Calculations on HfGeO4 (Cmmm) (-1.5% biaxial strain in the (001) plane) with PBE yield an average volume per atom of 11.2 Å3/atom. Experiment gives unstrained HfGeO4 (I41/a) a volume of 10.34 Å³/atom (diffraction).
With PBEsol, we obtain for NbP (P-6m2, No. 187) an average volume per atom of 15.6 Å3/atom.